DFT results

DFT-HSE06 gives BiInS3 (space group P21/m) a calculated smallest direct gap of 2.318 eV. Measurements on BiInS3 (Pnma) find a band gap of 1.3 eV (film, 500 nm, optical absorption).